M-type YTaO<sub>4</sub> | r²SCAN, of the electrons alone, at long wavelengths | linear birefringence: 0.118 | refractive index: 2.071
MnFeSi2 [P21], double counting: fixed, bands: r2scan, kelvin: 600 | r²SCAN+DMFT at 600 K with a fixed double counting (remark: with mostly assumed scattering) | electronic contribution to the thermal conductivity of the paramagnetic phase at 600 K (DMFT): 5.9 W/(m K)
ZrGeO4 [I41/a] | r²SCAN+rVV10 | shear modulus: 100 GPa | modulus of elasticity: 263 GPa
Sr2Sn2V4WMoO22 [P1] | DFT-r2SCAN | enthalpy of formation: -2.48 eV per atom
Nb<sub>2</sub>V<sub>4</sub>O<sub>9</sub> [#2] | r²SCAN+DMFT at 600 K with no U on the anions, paramagnetic, at long wavelengths | long-wavelength refractive index from DMFT: 2.74
La<sub>3</sub>Lu<sub>5</sub>Pd<sub>4</sub> [#123] | DFT-r2SCAN | enthalpy of formation: -0.60 eV per atom
LiMg2Be8AlN8 [C2/m] | DFT-HSE06 | magnetic moment per atom: 0.00 μB per atom
AgAuInGaTe<sub>3</sub>Se [#1], temperature: 900, bands: hse06, carriers: holes, doping: 19 | phonons at Γ and the response to a field (r²SCAN) | static permittivity entered in the AMSET transport calculation: 13.6 | ħω_po: 16 meV
AgPd<sub>2</sub>Al<sub>5</sub>O<sub>10</sub>H<sub>2</sub> [#166] | r²SCAN, for the best-conducting or the mean polarisation | interband onset energy (interband ε₂ = 1, best-conducting or average polarisation): 0.63 eV
NaBa2WO4N [P4mm] | DFT-HSE06 | calculated band gap: 2.87 eV
ScTiSbO6 [P312] | DFT-r2SCAN | crystal density: 5.02 g cm⁻³ | E<sub>hull</sub> (compound itself excluded from the hull): 58 meV atom⁻¹ | cohesive energy per atom: 5.90 eV per atom
Sn5TeS4 [Cmc21], temperature: 300 | r²SCAN+rVV10 | r2SCAN Boltzmann-transport lattice thermal conductivity κ<sub>l</sub> along the best-conducting direction at 300 K: 1.90 W/(m K) | average lattice thermal conductivity κ<sub>L</sub> at 300 K without isotope scattering (Boltzmann transport equation, r2SCAN): 1.33 W/(m K) | proportion of heat-carrying phonon scattering due to four-phonon interactions in an r2SCAN BTE calculation at 300 K: 11.2 % | Λ<sub>50</sub> at 300 K (phonon BTE, r2SCAN): 40.0 nm | κ<sub>L</sub> along a at 300 K (BTE, r2SCAN): 1.90 W/(m K) | r2SCAN lattice thermal conductivity κ<sub>L</sub> in the b direction at 300 K from the phonon Boltzmann equation: 0.78 W/(m K)
MnFeCoAl<sub>2</sub>B<sub>2</sub> [#10] | DFT-r2SCAN | V/N: 9.8 Å3/atom
ScCoB<sub>4</sub> [#55] | DFT-r2SCAN | crystal density: 4.76 g cm⁻³ | E<sub>hull</sub> (compound itself excluded from the hull): -39 meV atom⁻¹ | cohesive energy per atom: 6.24 eV per atom | D(E<sub>F</sub>): 0.31 per eV per atom
W<sub>5</sub>Te<sub>2</sub>Se<sub>2</sub>S<sub>6</sub> [#174] | r²SCAN with independent particles and HSE06's gap, where absorption reaches 1 per μm | optical absorption edge taken at α = 1 μm⁻¹: 1.20 eV
AgO [#131] | DFT-HSE06 | V/N: 14.6 Å3/atom [measured: AgO (C2/c): volume 13.33 Å³/atom (diffraction)]
Gd<sub>2</sub>MgBe<sub>2</sub>Si<sub>2</sub>O<sub>10</sub> [#14] | DFT-r2SCAN | enthalpy of formation: -3.32 eV per atom
Rb<sub>2</sub>AgGaAs<sub>2</sub> [#72] | DD-r²SCANH with spin-orbit coupling | DD-r2SCANH minimum direct gap minus fundamental gap: 0.04 eV
CaPtSi [#198] | DFT-r2SCAN | V/N: 21.3 Å3/atom
CsRbHf6O13 [Cm] | DFT-r2SCAN | enthalpy of formation: -3.48 eV per atom
YZnGe [#194], (10-13) face | DFT-r2SCAN | specific surface energy: 1.31 J/m²
BeIn<sub>2</sub>S<sub>4</sub> [#227] | MPB, on r²SCAN with the gap of HSE06 | lower wavelength bound of a waveguide's anomalous-dispersion regime: 650 nm
CdZnSb<sub>2</sub> [#29] | DFT-r2SCAN | calculated band gap: 0.29 eV
Ni<sub>11</sub>Ge<sub>2</sub>O<sub>16</sub> [#2], temperature: 300 | Boltzmann equation in the hybrid HSE06 | mode-averaged phonon linewidth normalized by frequency at 300 K with the HSE06 hybrid functional: 1.5 % | relative coherence contribution to the lattice thermal conductivity at 300 K (HSE06): 5.00 %
Cs<sub>4</sub>Te<sub>3</sub>SeS<sub>2</sub> [#2] | DD-r²SCANH with spin-orbit coupling | DD-r2SCANH minimum direct gap minus fundamental gap: 0.11 eV
ZnTaWN<sub>3</sub> [#156] | r²SCAN+rVV10 | V/N: 11.2 Å3/atom
Cs2InSb2 [Cmcm], temperature: 300 | Boltzmann equation in r²SCAN+rVV10 | direction-averaged lattice thermal conductivity κ<sub>L</sub> at 300 K from dispersion-corrected r2SCAN: 0.28 W/(m K) | lowest principal lattice thermal conductivity at 300 K from the phonon Boltzmann equation with r2SCAN force constants: 0.15 W/(m K) | κ<sub>L</sub>,max/κ<sub>L</sub>,min at 300 K (r2SCAN, BTE): 2.64 | average phonon linewidth-to-frequency ratio at 300 K from the Boltzmann transport equation with r2SCAN: 4.88 % | fractional contribution of intermode tunnelling to κ<sub>ph</sub> at T = 300 K from the phonon Boltzmann equation in r2SCAN: 30.67 %
Zr<sub>4</sub>Pd<sub>2</sub>N [#227] | DFT-r2SCAN | bulk modulus K: 164 GPa
CdSnN<sub>2</sub> [#33] | DFT-HSE06 | calculated smallest valence-to-conduction band separation at the same k-point: 0.84 eV
Na<sub>5</sub>Mn<sub>2</sub>AlF<sub>12</sub> [#2] | HSE06, on the structure from r²SCAN+U, of the electrons alone, at long wavelengths | refractive index: 1.396 | linear birefringence: 0.010
RbZnCl<sub>3</sub> [#63] | DFT-r2SCAN | magnetic moment per atom: 0.00 μB per atom
LiZnTiWO<sub>6</sub> [#146] | r²SCAN+rVV10 | magnetic moment per atom: 0.10 μB per atom